Calculated properties

BiSb₅Te₉, freestanding sheet, uniaxial Δa/a0 = +1%, with a the shortest lattice vector by WC => calculated band gap 0.6 eV
Li7TaS6 (space group R3) by LDA => harmonic mean of the directional hole effective masses 0.438 m_e
AgAlSSe (space group R3m), +3% biaxial strain in the (0001) plane by PET-OMAD-S+D3(BJ) (machine-learned potential) (remark: without LO-TO splitting) => highest phonon wavenumber at q = 0 (without LO–TO splitting) 513 1/cm
InAuAsCl (space group Pmn2₁, no. 31) by PBE+D3(BJ) => N(E) within ~0.2 eV of EF 0.213 states/eV per atom
GeSiO₄ (space group P4̄2₁m, no. 113), ε_biax = +2.4% in the (001) plane by rigid-ion Morse (force field) => volume 9 Å³/atom
Zn5S3SeTe (space group R3m) by PET-OMat-S (machine-learned potential) => lowest zone-center optical phonon frequency (negative if imaginary) 35.68 1/cm
Hf₃Si₃N₈ (space group R3̄m, no. 166) by PET-OMat-S (machine-learned potential) => elastic stiffness coefficient c44 122.7 GPa, Poisson's ratio from the Hill-averaged bulk and shear moduli 0.256, polycrystalline longitudinal elastic wave velocity vl 7.196 km/s, speed of sound (shear waves, polycrystal) 4.120 km/s, Debye temperature derived from elastic moduli 613.3 K
Ge₂Sb₂Te₅ (GST) (space group P1̄, no. 2), ordered P1̄ structure with 61% unlike-atom pairs by GGA-PBEsol => E_f -0.1 eV per atom; vs experiment: Ge2Sb2Te5 (layered tetradymite-like, P-3m1): formation enthalpy = -96.16 kJ/mol (298 K, silver-saturated, extrapolated from 455-505 K, EMF of galvanic cells)
Ga₃Y₂N₅ (space group R3̄m, no. 166) by LDA => average electron effective mass 0.33 m_e
Ti₂N₂O (space group I4/mmm, no. 139) by GGA-PBE => K0 169 GPa
Na2ZnHfO4 (space group C2/m), +3.6% shear strain between [010] and [100] by r²SCAN (remark: without LO-TO splitting) => highest phonon wavenumber at q = 0 (without LO–TO splitting) 621 1/cm
α-Zr₂N₂S, ε_biax = -2.4% in the (112̄0) plane by HSE06@PBE => calculated band gap 1.7 eV; vs experiment: Zr2N2S (P63/mmc): optical gap = 2.9 eV (film, nanostructure, 99 nm, ellipsometry)